Calculated properties

Heusler Ni2TiGa | PBE0 | magnetic moment per atom: 0.17 Bohr magnetons per atom
tetragonal GdC2 (I4/mmm) | rev-vdW-DF2 (remark: in its own antiferromagnetic order) | magnetic moment per atom: 0.00 Bohr magnetons per atom
Ag8SiS6 (Pna21) | revPBE (remark: it relaxed far from the starting structure) | length of lattice vector a: 15.340 Å | unit-cell parameter b: 7.736 Å | c: 10.898 Å [experimental value: a = 15.058, b = 7.436, c = 10.541 Å (298 K, powder XRD, on the paper's own axes)]
tetragonal CuFeSe2 (P-42m) | revPBE+D3 (remark: D3 may have made this false) | heat of formation: -0.22 eV per atom
K2Zn(CN)4 (Fd-3m) | B3LYP | B0: 17 GPa
zinc-blende InSb (F-43m) | vdW-DF2 | compressional wave velocity vp: 3.15 km/s | transverse sound velocity: 1.78 km/s | θD: 171 K [experimental value: longitudinal speed of sound = 3.8 km/s, transverse speed of sound = 1.91 km/s (293 K), Debye temperature = 208 K (from elastic constants)]
phenakite-type Li2BeF4 | revPBE+D3 | heat of formation: -3.03 eV per atom [experimental value: formation enthalpy = -544.18 kcal/mol (298 K)]
galaxite (MnAl2O4) | r2SCAN+D3 (remark: D3 may have made this false) | isotropic shear modulus: 82.4 GPa | E (polycrystalline average): 218 GPa | orientation-averaged Poisson's ratio: 0.322 | single-crystal elastic constant C11: 281 GPa | single-crystal elastic constant C12: 166 GPa | single-crystal elastic constant C13: 166 GPa [experimental value: shear modulus = 88.7 GPa (single crystal, Brillouin scattering), C11 = 271.3 GPa (single crystal, Brillouin scattering), C12 = 164.8 GPa (single crystal, Brillouin scattering)]
tetragonal Ca12Al14O33 (I-4) | DFT-PBEsol | average volume per atom: 14.5 Å³/atom
orthorhombic Mn2SiO4 (Pnma) | RPBE (remark: in its own antiferromagnetic order) | magnetic moment per atom: 0.00 Bohr magnetons per atom
tetragonal Bi2O2Se (I4/mmm), based on the r2SCAN crystal structure | G0W0 from r2SCAN | calculated bandgap: 1.20 eV
orthorhombic CaGa2O4 (Pna21) | RPBE | heat of formation: -2.08 eV per atom
orthorhombic Ba3Gd2P4S16 (Pbcn) | vdW-DF-cx | heat of formation: -1.26 eV per atom
orthorhombic Ba2YInSe5 (Cmc21) | vdW-DF2 | average volume per atom: 33.0 Å³/atom [experimental value: volume = 29.37 Å³/atom (153 K, diffraction)]
D03 Fe3Si | DFT (LDA) | heat of formation: -0.30 eV per atom [experimental value: formation enthalpy = -94.1 kJ/mol (298 K)]
CsCl-type YIr | PBE+D3 | heat of formation: -0.79 eV per atom [experimental value: formation enthalpy = -132 kJ/mol (powder, direct synthesis calorimetry at 1473 K)]